Calculated properties

Q: What does HSE03 give for CuO3Se (space group No. 2) (at p = 4 GPa) (remark: not the ground state)?
A: The total magnetic moment per atom is 0.20 μB/atom.
Experimentally, CuO3Se (Pnma) at ambient pressure has a saturation moment per atom of 0.16 μB (powder, SQUID magnetometry in 1 T).

Task: estimate the HSE06 result for Nb3Ru6Mn2Fe (space group Immm).
Answer: total magnetic moment per atom 1.18 μB/atom

Q: What does HSE06 give for F6FrRu (space group No. 148)?
A: The total magnetic moment per atom is 0.38 μB/atom.

Q: What does LDA give for BaIrSiO6 (space group P312)?
A: The total magnetic moment per atom is 0.02 μB/atom.